First-principles data

[hybrid DFT (HSE06)] monoclinic Nb2Sc5O12 (C2/m): volume = 12 Å³ per atom
[HSE06+D3(BJ)] monoclinic LaIn2BiTe6 (Cm): volume = 32 Å³ per atom
[SevenNet-l3i5 (machine-learned potential)] tetragonal ordered TiPtGe0.5Si0.5 (P-4m2), -2.4% biaxial strain in the (001) plane: volume = 17 Å³ per atom
[PET-MAD-S 1.6 (machine-learned potential)] monoclinic ZnAg2SiO4 (Pc): volume = 13 Å³ per atom [experiment: volume = 12.98 Å³/atom (diffraction)]
[SevenNet-l3i5 (machine-learned potential)] orthorhombic ordered Hf0.25Zr0.25Ti0.5N (Pmm2): volume = 11 Å³ per atom
[SG4] MoPt2-type Pt2V, -0.75% biaxial strain in the (010) plane: volume = 14 Å³ per atom [experiment: unstrained Pt2V (Immm): volume = 14.39 Å³/atom (diffraction)]
[DFT (r2SCAN)] orthorhombic AuNb (Pmma): volume = 17 Å³ per atom
[DFT (r2SCAN)] monoclinic Hg2Cd4S3Te2Se (Cm): volume = 29 Å³ per atom
[hybrid DFT (HSE06)] rhombohedral ordered PbGe0.5Sn0.5 (R-3m): volume = 35 Å³ per atom
[DFT (LDA)] orthorhombic In2NaI3 (Immm), -3% biaxial strain in the (010) plane: volume = 34 Å³ per atom
[DFT (r2SCAN)] hexagonal InKO2 (P6_3/mmc): volume = 15 Å³ per atom
[DFT (PBEsol)] AgZn2I5 (P1), at 4.5 GPa: volume = 29 Å³ per atom
[PET-OMat-S (machine-learned potential)] monoclinic Ga2Au2GeO6 (C2/m), at 9 GPa: volume = 12 Å³ per atom
[BEEF-vdW] orthorhombic Rh3AsP (I2_12_12_1): volume = 15 Å³ per atom
[DFT (PBEsol)] tetragonal In2V5Nb (I4/mmm): volume = 15 Å³ per atom
[r²SCAN+rVV10] orthorhombic Pt3Pd3Co2 (Fmmm): volume = 14 Å³ per atom
[PET-MAD-S 1.6 (machine-learned potential)] W2Si (I4/mcm): volume = 14 Å³ per atom
[DFT (PBEsol)] Ca2FeN2 (C2/m) (remark: not the ground state): volume = 15 Å³ per atom
[r²SCAN+SOC] monoclinic SnCu2BeSe2S2 (C2): volume = 20 Å³ per atom
[PBEsol+U] MoSbF6 (R-3): volume = 14 Å³ per atom
[HSE12s] monoclinic MgBaB2O5 (C2): volume = 13 Å³ per atom
[SCAN+rVV10] alpha-tin(II) sulfide, -2.25% uniaxial strain along [010]: volume = 25 Å³ per atom [experiment: unstrained SnS (Pnma): volume = 24.54 Å³/atom (diffraction)]
[DFT (PBEsol)] tetragonal PbPtAl2Sr (I4mm): volume = 23 Å³ per atom
[vdW-DF3-opt2] tetragonal LN (P4mm): volume = 13 Å³ per atom [experiment: LiNbO3 (R3c): volume = 10.55 Å³/atom (diffraction)]
[hybrid DFT (HSE06)] LuIr (P63/mmc), +1.2% uniaxial strain along [0001]: volume = 22 Å³ per atom [experiment: unstrained LuIr (Pm-3m): volume = 18.50 Å³/atom (diffraction)]
[DFT (PBEsol)] Cu2ZnSnSe2S2 (Fmm2), 1 + 1 superlattice: volume = 21 Å³ per atom
[MACE-MPA-0 (machine-learned potential)] monoclinic BiInO4 (P2/c): volume = 14 Å³ per atom
[r²SCAN-L] orthorhombic ordered Mg0.5Hg0.5Te (Pmn2_1): volume = 32 Å³ per atom
[DFT (r2SCAN)] tetragonal ordered AgBr0.2I0.8 (I4/mmm), +1% biaxial strain in the (110) plane: volume = 28 Å³ per atom
[PET-OMAD-S (machine-learned potential)] monoclinic InTl3K2I6 (C2): volume = 41 Å³ per atom
[rMS-RPBEl] orthorhombic Ni2YSiAs (Fmm2): volume = 15 Å³ per atom
[DFT (r2SCAN)] tetragonal WV2 (I4/mmm): volume = 14 Å³ per atom